Calculated properties

[DFT-r2SCAN] CGaSc3 in Pm-3m, No. 221: unit cell dimension a = 4.467 Å; vs measured: a = 4.47 Å (powder)
[r2SCAN+rVV10] wurtzite Al0.75Sc0.25N doped with Hf (6.25% of cation sites), charge-compensated by cation vacancies (2.08% of cation sites), (0001) layer biaxially strained by 0%, one Al32Sc12Hf3N48 quasirandom cell, no configurational averaging (remark: not checked against measurements): a-axis length = 3.274 Å, c-axis lattice parameter = 4.925 Å
[r2SCAN+rVV10] rutile (110) TiO2/SnO2 SL, layers alternately 2 and 1 cation planes thick, unstressed P2/m cell, parent rutile coordinate system with a ≤ b (remark: not checked against measurements; the rutile cell can't hold a distortion that may lower it): unit-cell dimension a = 4.657 Å, b lattice parameter = 4.664 Å, c-axis lattice constant = 3.039 Å, V/Z = 33.00 Å³, max(abs(α − 90°), abs(β − 90°), abs(γ − 90°)) = 0.9 deg
[RPBE] NiAs-type platinum monobismuthide: unit cell dimension a = 4.4612 Å, c-axis lattice parameter = 5.6152 Å; vs measured: a = 4.31, c = 5.49 Å (NiAs type)